First-principles data

DFT (PBEsol) run on gallium nitride GaN, -1% uniaxial strain along [0001] finished: unit cell dimension a = 3.188 angstrom, lattice parameter c = 5.132 angstrom, crystal density = 6.157 g/cc, mean NN distance = 1.943 angstrom, shortest Ga nearest-neighbour distance = 1.943 angstrom, maximum first-shell bond length around gallium = 1.943 angstrom [observed: unstrained GaN (P63mc): density 6.1 g/cm³ (298 K); unstrained GaN (wurtzite, P63mc): a = 3.188, c = 5.183 Å]
DFT (LDA) run on Li2PdGa intermetallic (F-43m) finished: average volume per atom = 13.1 Å3/atom
DFT (LDA) run on HfZr2C2N (P3m1) finished: average volume per atom = 12.1 Å3/atom
DFT (PBEsol) run on sodium indium selenide NaInSe2 (R-3m) finished: polycrystalline shear modulus in the Voigt-Reuss-Hill approximation = 25.11 GPa, Hill-averaged Young's modulus = 62.81 GPa, C11 = 88.14 GPa, C12 = 29.80 GPa, C13 = 22.22 GPa
DFT (r2SCAN) run on AlB2-type HfB2 (P6/mmm), -0.8% uniaxial strain along [0001] finished: density of states within about 0.2 eV of the Fermi energy = 0.097 states/eV per atom, direction-averaged ωp = 4.809 eV, Drude plasma frequency for light polarized in the basal plane = 4.902 eV, c-axis unscreened plasma energy = 4.618 eV, directionally averaged resistivity–mean free path product = 22.01 10⁻¹⁶ Ω m², in-plane ρ0 × λ (⊥ c) = 21.09 10⁻¹⁶ Ω m²
DFT (PBEsol) run on Be4TeSe3 (P-43m) finished: K0 = 73 GPa
DFT (PBEsol) run on GaBAs2 (R3m) finished: polycrystalline shear modulus in the Voigt-Reuss-Hill approximation = 64.73 GPa, Hill-averaged Young's modulus = 157.5 GPa, C11 = 175.3 GPa, C12 = 45.37 GPa, C13 = 42.58 GPa
DFT (LDA) run on GePbC2 (P-4m2) finished: C13 = 98.06 GPa, C33 = 258.6 GPa, C44 = 143.2 GPa, Voigt-Reuss-Hill Poisson ratio ν_VRH = 0.200, longitudinal wave velocity of the polycrystalline aggregate = 5.808 km/s, vt (polycrystal) = 3.555 km/s